compound & symmetry & case & theory & remark & result & experiment \\
\hline
tetragonal ordered Hf0.5Zr0.5N & P4/nmm & (110) in-plane biaxial strain of -3.6%, no out-of-plane cell relaxation & PBEsol & - & average nearest-neighbour interatomic distance 2.167 Å; d_min(Zr–first shell) 2.178 Å; longest Zr bond length in the first coordination shell 2.259 Å & - \\
Sn5S9Se & P3m1 & - & PBE & doubtful: it includes the strain energy of another functional's geometry & E_form -0.3 eV per atom & - \\
rhombohedral In3ScO6 & R32 & - & PBE & doubtful: it includes the strain energy of another functional's geometry & E_form -2.0 eV per atom & - \\
monoclinic ordered In0.75Ga0.25Se & Pm & - & PBE+D3(BJ) & doubtful: the gap is so narrow that the bands may be inverted & harmonic average of the effective mass of holes over crystal directions 0.108 m0 & - \\
trigonal Ga2AlP3 & P3m1 & - & r2SCAN+D3(BJ) & - & E_form -0.6 eV per atom & - \\
orthorhombic ordered Mg0.5Zn0.5O & Pmn21 & under biaxial strain of +2% in the (001) plane & SCAN & - & harmonic average of the effective mass of holes over crystal directions 0.927 m0 & - \\
RuCoSi4 & P4/mmm & at 16 GPa & MACE-MPA-0 (machine-learned potential) & - & V/N 13 Å³/atom & - \\
hexagonal MoReSe4 & P-6m2 & - & PW91 & - & magnetic moment per atom 0.1 μ_B/atom & - \\
monoclinic Ti3MoSi3Ge & Pm & under biaxial strain of +2% in the (001) plane & r2SCAN & - & DOS within ~0.2 eV of EF 0.519 states/eV per atom & - \\
GeSi4C5 & P3m1 & - & r2SCAN & - & lowest q = 0 optical phonon frequency ν_opt (minus sign if imaginary) 138.3 cm^-1 & - \\
tetragonal RbLaAu4O8 & I-4 & under biaxial strain of -3.6% in the (001) plane & WC & doubtful: the k-points may have missed a band edge, or a crossing of bands & me* 1.26 m0 & - \\
tetragonal B2TaNbO8 & I-4m2 & - & MACE-MPA-0 (machine-learned potential) & - & G_VRH 135.5 GPa; Hill-averaged Young's modulus 341.6 GPa; elastic constant C11 439.5 GPa; elastic constant C12 25.44 GPa; elastic constant C13 178.0 GPa; elastic constant C33 603.6 GPa & - \\
zinc-blende AlSb & - & (001) in-plane biaxial strain of +3%, no out-of-plane cell relaxation & PBE0@PBE & - & computed Eg (direct) 2.454 eV & unstrained AlSb (F-43m): smallest direct gap = 2.22 eV (300 K, optical) \\
InGa3Al2P6 & R3 & - & PBEsol & - & E_form -0.4 eV per atom & - \\
rhombohedral KNbO3 & R-3 & - & SevenNet-l3i5 (machine-learned potential) & - & V/N 16 Å³/atom & KNbO3 (P4mm): volume = 12.98 Å³/atom (diffraction) \\
B31 NiSi & - & - & GFN1-xTB (tight binding) & doubtful: it relaxed to a cell whose proportions differ from the given one's by over 8% & V/N 14 Å³/atom & volume = 12.10 Å³/atom (diffraction) \\
Ni3Cu & Cmmm & - & PBEsol & - & lattice parameter a 4.927 Å; unit-cell edge length b 6.992 Å; length of lattice vector c 2.456 Å; calculated density 9.405 g cm⁻³; average nearest-neighbour interatomic distance 2.456 Å & - \\
monoclinic PbBi & C2/m & under biaxial strain of +0.8% in the (001) plane & LDA & - & computed bandgap energy 0.0 eV & - \\
hexagonal ordered W0.5Mo0.5S2 & P-6m2 & - & GFN1-xTB (tight binding) & doubtful: it relaxed to a cell whose proportions differ from the given one's by over 8% & lowest q = 0 optical phonon frequency ν_opt (minus sign if imaginary) 22.70 cm^-1 & - \\
rhombohedral ordered In0.5Al0.5P & R3m & under biaxial strain of -2% in the (0001) plane & vdW-DF-cx & - & computed bandgap energy 1.0 eV & In0.5Al0.5P (alloy, F-43m): smallest direct gap = 2.61 eV (film, 6e+17 carriers per cm³, p-type cladding layer in laser structure, photoreflectance) \\
ThGeSe & I4/mmm & on the lattice of ThGeTe & LDA & - & computed bandgap energy 0.0 eV & - \\
cubic In2O & Pn-3m & - & PET-OMAD-S (machine-learned potential) & - & lowest q = 0 optical phonon frequency ν_opt (minus sign if imaginary) -78.34 cm^-1 & - \\
trigonal ordered Al0.75Ga0.25N & P3m1 & - & PBE & - & lattice parameter a 3.150 Å; length of lattice vector c 20.32 Å; calculated density 3.931 g cm⁻³; average nearest-neighbour interatomic distance 1.914 Å; d_min(N–first shell) 1.909 Å; longest N bond length in the first coordination shell 1.988 Å & - \\
tetragonal Ta2SnTiO8 & I-42m & - & PBE & - & computed Eg (direct) 0.753 eV & - \\
tetragonal KSrAl7Ge & P4mm & - & PBEsol & doubtful & DOS within ~0.2 eV of EF 0.302 states/eV per atom & - \\
wurtzite InN & - & (0001) in-plane biaxial strain of +3%, no out-of-plane cell relaxation & r2SCAN & - & strain energy 26.54 meV/atom; average in-plane stress (σxx + σyy)/2 (tensile > 0) 8.712 GPa & - \\
trigonal TaGeC2 & P3m1 & - & PBE & - & calculated density 8.691 g cm⁻³; average nearest-neighbour interatomic distance 2.034 Å; lattice parameter a 3.314 Å; length of lattice vector c 16.73 Å; mean distance d_avg of the 4 nearest atoms from the Ge site 2.018 Å & - \\
monoclinic I2O5 & P21/c & under biaxial strain of +1.5% in the (010) plane & PBEsol & - & me* 0.79 m0 & - \\
rock-salt LaS & Fm-3m & - & SevenNet-l3i5 (machine-learned potential) & - & longitudinal wave speed cL in a polycrystal 4.689 km/s; shear sound speed (polycrystalline) 2.301 km/s; θD from elastic constants 261.8 K & Debye temperature = 276 K (NaCl type, calorimetric, from specific heat at helium temperatures) \\
rhombohedral Ti2Si3C5 & R3m & - & PBEsol & - & harmonic average of the effective mass of holes over crystal directions 1.463 m0; G_VRH 77.08 GPa; Hill-averaged Young's modulus 204.5 GPa; elastic constant C11 369.6 GPa; elastic constant C12 114.9 GPa & - \\
rhombohedral Cd2Zn2S3Se & R3m & - & r2SCAN & - & lattice parameter a 4.005 Å; length of lattice vector c 80.08 Å; calculated density 4.755 g cm⁻³; average nearest-neighbour interatomic distance 2.429 Å; d_min(Cd–first shell) 2.510 Å; longest Cd bond length in the first coordination shell 2.619 Å & - \\
monoclinic ordered Ga1.5Al0.5O3 & Cm & +1.6% uniaxial deformation along [010] & PBE & - & strain energy 2.068 meV/atom; σ (uniaxial, tension positive) 4.080 GPa & - \\